Relaxed structures from a DFT study of diamond (Fd-3m) with Te on 3.12% of the C sites (5.5×10²¹ cm⁻³); periodic array of neutral dopants, at the undoped r2SCAN lattice

They can include metastable forms, forms that only their symmetry keeps from distorting, and reference structures, such as a clean host or a free molecule. Many lattices were held, and may come from another functional.

A doped cell (C31Te), relaxed in r2SCAN on the undoped crystal's lattice:
{"group": "R3m", "cell": {"a": 10.068, "c": 6.166}, "sites": [["C", "3a", 0, 0, 0.2831], ["C", "9b", 0.0881, 0.1761, 0.6614], ["C", "9b", 0.1071, 0.2142, 0.9049], ["C", "9b", 0.1663, 0.0831, 0.3396], ["C", "9b", 0.1674, 0.3348, 0.3328], ["C", "9b", 0.1685, 0.0842, 0.5868], ["C", "9b", 0.1693, 0.3386, 0.5764], ["C", "18c", 0.0046, 0.2609, 0.9997], ["C", "18c", 0.0066, 0.2522, 0.2513], ["Te", "3a", 0, 0, 0.9653]]}

A doped cell (C31Te), relaxed in r2SCAN on the undoped crystal's lattice:
{"group": "R3m", "cell": {"a": 10.068, "c": 6.166}, "sites": [["C", "3a", 0, 0, 0.2924], ["C", "9b", 0.0016, 0.5008, 0.3818], ["C", "9b", 0.0843, 0.1686, 0.2756], ["C", "9b", 0.0858, 0.1717, 0.0344], ["C", "9b", 0.1671, 0.3342, 0.9576], ["C", "9b", 0.1741, 0.087, 0.9637], ["C", "9b", 0.2019, 0.1009, 0.7299], ["C", "18c", 0.0785, 0.4089, 0.2953], ["C", "18c", 0.088, 0.4166, 0.0414], ["Te", "3a", 0, 0, 0.6096]]}

A doped cell (C31Te, net moment 0.9 μB), relaxed in r2SCAN on the undoped crystal's lattice:
{"group": "I-43m", "cell": {"a": 7.119}, "sites": [["C", "6b", 0, 0, 0.5], ["C", "8c", 0.1557, 0.1557, 0.8443], ["C", "24g", 0.005, 0.257, 0.743], ["C", "24g", 0.1201, 0.1201, 0.3759], ["Te", "2a", 0, 0, 0]]}
